Simulation summary

PBEsol run on triclinic HfZrN₂ (space group P1̄) finished: electronic density of states near the Fermi level (within about 0.4 eV) = 0.254 states/eV per atom, configurational energy (P6̄m2 ordering taken as zero) = 0.697 meV/atom
PBE run on rhombohedral Pr₂Cr₁₅Pb₂C₃ (space group R3̄m) finished: volume = 13.7 Å³ per atom
EAM (force field) run on hexagonal close-packed platinum finished: volume = 15.1 Å³ per atom; vs experimental value: Pt (Fm-3m): volume = 15.09 Å³/atom (diffraction)
LDA run on hexagonal Co₃Pd (space group P6̄m2) finished: total magnetic moment per atom = 1.30 μB per atom
PBEsol run on orthorhombic SnGeSi₂O₈ (space group Cmm2) finished: E_f = -2.18 eV per atom
GFN1-xTB (tight binding) run on monoclinic Sn₂GeSi₅ (space group Cm), under uniaxial strain of +1.6% in the [001] direction finished: volume = 24.4 Å³ per atom
rev-vdW-DF2 run on trigonal Sb₄NBr (space group P3m1) finished: E_f = 0.17 eV per atom
GLLB-SC run on GaAlN2 (space group P3m1) finished: conduction-band effective mass = 0.27 m0
WC run on Sr2TiNbO6 (space group P4/mmm), -1.2% biaxial strain in the (110) plane finished: electronic density of states near the Fermi level (within about 0.2 eV) = 0.204 states/eV per atom, E(ε) − E(0) = 4.828 meV/atom, average in-plane normal stress (+ tensile, − compressive) = -5.308 GPa
PBE run on rhombohedral Os₂MgZn₄Ga (space group R3̄m) finished: electronic density of states near the Fermi level (within about 0.2 eV) = 0.399 states/eV per atom
MACE-MPA-0 (machine-learned potential) run on rhombohedral CsBiO₂ (space group R3̄m) (remark: without LO-TO splitting) finished: top zone-centre optical mode = 337 cm⁻¹
LDA run on Ta2SiSe2, sheet, on the lattice of Ta2SiS2 finished: electronic density of states near the Fermi level (within about 0.2 eV) = 0.330 states/eV per atom
PBE+D3(BJ) run on Sb4Se3Te3 (space group Pm), -1% uniaxial strain along [100] (remark: doubtful: the gap is so narrow that the bands may be inverted) finished: hole eff. mass (directional harmonic avg.) = 0.561 m0
PBEsol run on orthorhombic IrMoO₅ (space group Amm2), +2.4% biaxial strain parallel to (001) finished: volume = 13.4 Å³ per atom
PBE run on anatase titanium dioxide, at 9 GPa finished: hole eff. mass (directional harmonic avg.) = 1.418 m0; vs experimental value: TiO2 (anatase, I41/amd) at ambient pressure: hole mass = 0.8 m_e (298 K)
GFN1-xTB (tight binding) run on rhombohedral WMoS₄ (space group R3m), +1.2% biaxial strain parallel to (0001) finished: volume = 17.5 Å³ per atom
r2SCAN+rVV10 run on trigonal HfSSe (space group P3m1) finished: hole eff. mass (directional harmonic avg.) = 0.324 m0, isotropic shear modulus μ (Hill approximation) = 25.96 GPa, VRH Young's modulus = 63.18 GPa, C11 = 140.7 GPa, C12 = 27.86 GPa
MACE-MPA-0 (machine-learned potential) run on tetragonal Pb₂NbRuO₆ (space group P4/mmm), -0.75% biaxial strain parallel to (001) finished: volume = 13.4 Å³ per atom
PBE+U run on orthorhombic Li₅MnO₄ (space group Aea2) finished: total magnetic moment per atom = 0.40 μB per atom
vdW-DF run on orthorhombic silver bismuth tetraiodide (space group Imma), [100], [001] shear strain component = +4.5% finished: E(ε) − E(0) = 1.489 meV/atom, shear stress τ = 0.240 GPa
PBEsol run on hexagonal TaNb₂CN₂ (space group P6̄m2), under biaxial strain of +4.5% in the (0001) plane, other dimensions fixed finished: mean NN distance = 2.266 Å, minimum first-shell distance around N = 2.256 Å, maximum distance from N to its first-shell neighbors = 2.328 Å
HSE06 run on orthorhombic Sr₂SnTiO₆ (space group Pmm2), in the Ba₂SnTiO₆ lattice finished: calculated direct band gap = 4.182 eV
PBEsol run on orthorhombic Sb₃N₅ (space group Cmcm), under uniaxial strain of +2.4% in the [001] direction finished: maximum distance from N to its first-shell neighbors = 2.266 Å, average strain perpendicular to the loading direction = -0.609 %
r2SCAN run on hexagonal Ti₃Ni₃GeSi₂ (space group P6̄) (remark: doubtful: it includes the strain energy of another functional's geometry) finished: E_f = -0.77 eV per atom
PBEsol run on cubic strontium hydride fluoride (space group F4̄3m), -0.75% biaxial strain parallel to (001) finished: wavenumber of the lowest-lying optical phonon at the Brillouin zone centre (negative if imaginary) = 226.8 cm⁻¹, mean electronic dielectric constant ε∞ = 2.835
PBEsol run on BiSbTe₃, two-dimensional (2D) nanosheet finished: calculated direct band gap = 1.005 eV
PET-OMat-S (machine-learned potential) run on orthorhombic ZrTiSi₄ (space group F222), under uniaxial strain of -2.4% in the [100] direction finished: volume = 15.3 Å³ per atom
PBE run on orthorhombic TaVO₄ (space group Cmmm), in the TaNbO₄ lattice finished: total magnetic moment per atom = 0.32 μB per atom
PBE run on CsAuSe (space group Cmcm), +3.6% uniaxial strain along [100], other dimensions held finished: E(ε) − E(0) = 3.850 meV/atom, stress along the uniaxial loading direction (positive for tension) = 0.834 GPa
PBE+D3(BJ) run on monoclinic Bi₃AsSe₂S (space group Cm), at 8 GPa finished: electronic density of states near the Fermi level (within about 0.2 eV) = 0.486 states/eV per atom
r2SCAN run on germanium monosulfide, two-dimensional (2D) nanosheet, in-plane εxx = εyy = +1% finished: electron affinity (EA) = 3.27 eV
r2SCAN run on PbSrZr2O6 (space group P4/mmm) finished: E_f = -3.15 eV per atom